DFT results

* LaZnSn2 [P4/nmm]: r2SCAN meta-GGA volume 26 Å³/atom
* HfTi2Ru [P4/mmm]: rev-vdW-DF2 volume 17 Å³/atom
* Mg2SiO4 [Cmc2_1], pressurized to 20 GPa: PBE0 volume 8 Å³/atom [experiment: Mg2SiO4 (Pnma) at ambient pressure: volume 10.34 Å³/atom (diffraction)]
* V2Ni [C2/m]: r2SCAN meta-GGA volume 12 Å³/atom
* KVBrCl5 [Imm2]: r2SCAN meta-GGA volume 29 Å³/atom
* La2HfZrO7 [Cm]: r2SCAN+D3(BJ)-ATM volume 18 Å³/atom
* Ag3Zn5 [Cmmm]: r2SCAN meta-GGA volume 15 Å³/atom
* ScZn2 [P-62m]: SevenNet-0 (machine-learned potential) (remark: doubtful: it relaxed to a cell whose proportions differ from the given one's by over 8%) volume 17 Å³/atom
* LaZrGe [Fmmm]: HSE12s volume 26 Å³/atom
* NbPd2 [Immm], at 4 GPa: DFT-LDA volume 15 Å³/atom
* ordered LaZnAl0.5Ga0.5 [Cm]: r2SCAN meta-GGA volume 23 Å³/atom
* Ta2Al3 [C2/m]: HSE06 hybrid DFT volume 16 Å³/atom